DFT results

Q: What does rVV10 give for In8CuPdNi2 in P422, No. 89?
A: The theoretical band gap is 0.00 eV.

Task: estimate the LDA result for Mo2Sr2CP2 in C2/m, No. 12 (+2% isotropic strain within the (100) plane).
Answer: theoretical band gap 0.00 eV

Task: estimate the PBEsol result for tetragonal Pb3O4 (-1.2% strain applied along the [110] axis).
Answer: theoretical band gap 1.13 eV
Measurements on unstrained Pb3O4 (P42/mbc) find a band gap of 2.1 eV (powder, optical).

Q: What does WC give for CrMn2Fe in Fm-3m (remark: doubtful)?
A: The density of states within about 0.2 eV of the Fermi level is 0.919 states/eV per atom, the mean Fermi velocity is 1.563 10⁵ m/s, the spin polarisation near the Fermi level is 61.07 % and the largest spin moment on one atom is 2.416 μB.

Q: What does HSE06 give for Mg2Sn3Se2Te3 in Immm, No. 71 ((001) plane strained biaxially by +1.5%, remaining dimensions unchanged)?
A: The theoretical band gap is 0.76 eV.

Q: What does r2SCAN give for Mn3Si4 in I4/mmm, No. 139 (AFM stacking of FM (110) layers)?
A: The density of states within about 0.4 eV of the Fermi level is 0.454 states/eV per atom.

Q: What does mBJ give for HfSiO4 in Cmmm (+2.4% biaxial strain in the (010) plane, other dimensions held)?
A: The electron effective mass is 0.55 m_e.

Task: estimate the r²SCAN+SOC result for Ga5InAg in P4/mmm, No. 123 ((110) plane strained biaxially by +2.4%, remaining dimensions unchanged) (remark: doubtful).
Answer: energy relative to the unstrained cell 5.861 meV/atom

Q: What does LAK give for V2SnO6 in P-31m (spins ferromagnetic)?
A: The magnetic moment is 0.22 μB/atom.

Task: estimate the PBEsol result for AgYSeTe in R-3m, No. 166 (same cell size and shape as LaAgSeTe) (remark: doubtful).
Answer: electron effective mass 0.59 m_e

Q: What does r2SCAN give for GeSi5 in P-3m1, No. 164 (+1% strain applied along the [0001] axis)?
A: The theoretical band gap is 0.52 eV.

Q: What does r2SCAN give for tetragonal WO3 in P4/nmm, No. 129 (strained +2.25% in shear between [100] and [001])?
A: The theoretical smallest direct gap is 0.921 eV.
Experimentally, unstrained WO3 (P21/c) has a smallest direct gap of 3.5 eV (direct optical gap, photoelectrochemical).

Task: estimate the SevenNet-l3i5 (machine-learned potential) result for Mn2Fe3Pt2Co in Pmm2.
Answer: lowest optical phonon at the zone centre (negative if imaginary) -81.16 cm⁻¹

Q: What does r2SCAN give for ScRbTe2 in R-3m, No. 166?
A: The hole mass (harmonic mean over directions) is 0.321 m_e, the shear modulus (Hill average) is 19.87 GPa, the Young's modulus (Hill average) is 49.55 GPa, the elastic constant C11 is 60.67 GPa and the elastic constant C12 is 17.56 GPa.

Task: estimate the r²SCAN-L result for BiInS2 in C2/m, No. 12 (pressure: 1.5 GPa).
Answer: density of states within about 0.2 eV of the Fermi level 0.137 states/eV per atom

Q: What does r2SCAN give for Al2Ir in Fm-3m, No. 225 (-2% strain applied along the [111] axis)?
A: The density of states within about 0.2 eV of the Fermi level is 0.396 states/eV per atom, the mean Fermi velocity is 8.910 10⁵ m/s, the energy relative to the unstrained cell is 3.117 meV/atom and the uniaxial stress, positive in tension is -2.968 GPa.